Calculated properties

zinc-blende CdS (F4̄3m), -1% biaxial strain in the (001) plane | PET-OMat-S (machine-learned potential) | volume: 26.0 A^3/atom; vs observed: unstrained CdS (F-43m): volume 24.81 Å³/atom (diffraction)
Al₄P₃As (Amm2), -1.2% biaxial strain in the (001) plane | PET-OMat-S (machine-learned potential) | volume: 21.2 A^3/atom
CuCo₂Pd (P4mm) | DFT-LDA | volume: 11.4 A^3/atom
Ca₂TiSnO₆ (P4mm) | PBEsol+U | volume: 12.7 A^3/atom